Computed values

Formula, Space group, Case, Method, Remark, Result, experiment
Si2N2O, Cmc21, +1% biaxial strain in the (100) plane, PBEsol, -, total (electronic + ionic) dielectric constant 6, "unstrained Si2N2O (Cmc21): static permittivity 4.8 (ceramic, at 10 GHz)"
hcp zinc metal, -, +1.5% biaxial strain in the (11-20) plane, SevenNet-l3i5 (machine-learned potential), -, frequency of the lowest Γ-point optical mode (negative values denote imaginary frequencies) 50.33 cm⁻¹, -
B2 nickel monoaluminide, #221, -, PBE, -, volume per atom 12 Å^3/atom, volume 11.96 Å³/atom (diffraction)
Ta, Im-3m, +2% biaxial strain in the (001) plane, PBE, -, "near-Fermi-level density of states (DOS, window half-width ≈ 0.2 eV) 1.395 states/eV per atom; ⟨v_F⟩ 5.644 10⁵ m/s; E_strained − E_unstrained 10.62 meV per atom; mean in-plane stress (negative in compression) 4.486 GPa", -
4H-germanium carbide, -, "+2% biaxial strain in the (0001) plane, other dimensions held", MACE-MPA-0 (machine-learned potential), -, frequency of the lowest Γ-point optical mode (negative values denote imaginary frequencies) 109.5 cm⁻¹, -
RuCuAl4, I422, +0.5% uniaxial strain along [110], optB88-vdW, -, "near-Fermi-level density of states (DOS, window half-width ≈ 0.2 eV) 0.517 states/eV per atom; E_strained − E_unstrained 0.202 meV per atom; uniaxial stress σ (positive in tension) 0.729 GPa", -
HfZrTi2N4, Pmmm, +0.8% biaxial strain in the (010) plane, r2SCAN, -, volume per atom 11 Å^3/atom, -
Y2PF3, Cmmm, -, PET-MAD-S 1.6 (machine-learned potential), -, volume per atom 24 Å^3/atom, -
tetragonal Hf4CAs4, #139, -, PBEsol, -, calculated density 7.500 g/cm3; average nearest-neighbour interatomic distance 2.485 angstrom; lattice constant a 4.586 angstrom; c 21.60 angstrom; average distance from the As site to its first coordination shell 2.743 angstrom, -
Li5CoF8, R-3m, -, r2SCAN, -, magnetic moment 0.0 μB per atom, -
orthorhombic titanium monosilicide (TiSi), #65, +1.6% biaxial strain in the (010) plane, PBEsol, -, volume per atom 14 Å^3/atom, -
cubic perovskite PbSnO3, Pm-3m, -, PBE, -, calculated density 8.820 g/cm3; average nearest-neighbour interatomic distance 2.236 angstrom; lattice constant a 4.129 angstrom; average distance from the Sn site to its 6 nearest neighbors 2.064 angstrom, PbSnO3 (phase not stated): density 8.1 g/cm³
tetragonal Ir2GdKSe6, #123, on the lattice of KGdIr2S6, r2SCAN, -, "near-Fermi-level density of states (DOS, window half-width ≈ 0.2 eV) 0.548 states/eV per atom; DOS spin polarization near E_F -3.46 %", -
trigonal Ni7Ge2Si2, #156, at 4 GPa, AM05, -, "near-Fermi-level density of states (DOS, window half-width ≈ 0.4 eV) 0.504 states/eV per atom", -
BiTeCl, P63mc, +3% biaxial strain in the (0001) plane, PBE+D3(BJ), -, frequency of the lowest Γ-point optical mode (negative values denote imaginary frequencies) 18.81 cm⁻¹, -
In2GaN3, P-3m1, +2.25% biaxial strain in the (10-10) plane, PW91, -, frequency of the lowest Γ-point optical mode (negative values denote imaginary frequencies) -175.3 cm⁻¹, -
tetragonal NiPtFe6, #123, -, MACE-MPA-0 (machine-learned potential), -, arithmetic mean of the Voigt and Reuss shear moduli 63.87 GPa; E_Hill 173.1 GPa; c11 319.3 GPa; c12 83.55 GPa; c13 191.0 GPa; c33 225.7 GPa, -
SbB7N8, P-6m2, on the lattice of AlB7N8, PBE, -, "near-Fermi-level density of states (DOS, window half-width ≈ 0.4 eV) 0.059 states/eV per atom", -
rhombohedral AlGaO3, #160, -, PBE+D4, -, m_e* 0.32 m₀, -
Ga2Se2Te, -, ultrathin sheet, revPBE, -, theoretical band gap E_g 0.0 eV, -
tetragonal Cu4Nb2TiTa, #99, -, LDA (VWN), -, "near-Fermi-level density of states (DOS, window half-width ≈ 0.2 eV) 0.803 states/eV per atom", -
orthorhombic BiLa2Sb3, #39, -2% biaxial strain in the (001) plane, PET-MAD-S 1.6 (machine-learned potential), -, E_strained − E_unstrained 7.705 meV per atom; mean in-plane stress (negative in compression) -2.040 GPa, -
trigonal Ta2Nb, #164, -, PET-OMat-S (machine-learned potential), without LO-TO splitting, highest optical phonon frequency at Γ 162 cm⁻¹, -
Cs2Sn2Cl3Br3, Pmm2, -, optB88-vdW, doubtful: it includes the strain energy of another functional's geometry, formation enthalpy -1.6 eV/atom, -
orthorhombic ordered Ge0.5Si0.5O2, #65, -, CHGNet 0.3.0 (machine-learned potential), -, frequency of the lowest Γ-point optical mode (negative values denote imaginary frequencies) 158.1 cm⁻¹, -
trigonal Ca2SbCl, #156, -, PBE, without LO-TO splitting, highest optical phonon frequency at Γ 231 cm⁻¹, -
monoclinic Ge4N4OS, #8, +2% uniaxial strain along [010], PBE+D3, -, theoretical lowest direct band-gap energy E_dir 2.677 eV, -
hexagonal zinc telluride (ZnTe), #186, -, Stillinger-Weber (force field), -, frequency of the lowest Γ-point optical mode (negative values denote imaginary frequencies) 39.85 cm⁻¹, -
monoclinic ordered In0.4Ga0.2Al0.4P, #8, -, AM05, -, hole effective mass (harmonic mean over directions) 0.246 m₀, -
rhombohedral BiSbSeTe2, #160, +0.75% biaxial strain in the (0001) plane, PBE+D3(BJ), without LO-TO splitting, highest optical phonon frequency at Γ 168 cm⁻¹, -
bulk Janus 3R-MoSSe, -, at 1 GPa, PBE+D3(BJ), -, relative change in volume ΔV/V_0 -1.835 %, -
MoCoSi, P-62m, -, r2SCAN, doubtful: it includes the strain energy of another functional's geometry, formation enthalpy -0.3 eV/atom, -